First-principles data

When the (10-10) facet of titanium selenide (Ti3Se4) (space group P63/m, hexagonal) is calculated with r2SCAN+D4, the surface energy is 0.73 J/m2.

When PbTi3O7 (space group P21/m) is calculated with HSE06, the formation energy is -2.84 eV/atom.

We ran HSE06 on CuBS2 (space group Pna21) and found that its calculated least direct gap is 3.50 eV. In experiments on CuBS2 (I-42d), the optical gap is 3.61 eV (at an unstated temperature, by diffuse reflectance, on a powder).

When Ba2LaGaO5 (space group P21/c) (temperature: 300) is calculated with Boltzmann equation in PET-MAD, on a structure that the potential relaxed and DFT didn't, the share of the lattice thermal conductivity that is tunnelling between modes at 300 K by the Boltzmann equation in a learned potential is 35.48 %, the share of the heat-carrying phonons' scattering that is by four-phonon collisions at 300 K by the Boltzmann equation in a learned potential is 6.6 %, the free path beyond which half of the heat is carried at 300 K by the Boltzmann equation in a learned potential is 9.8 nm, the lattice thermal conductivity along a at 300 K by the Boltzmann equation in a learned potential is 1.19 W/(m K), the lattice thermal conductivity along b at 300 K by the Boltzmann equation in a learned potential is 1.27 W/(m K) and the lattice thermal conductivity along c at 300 K by the Boltzmann equation in a learned potential is 1.40 W/(m K).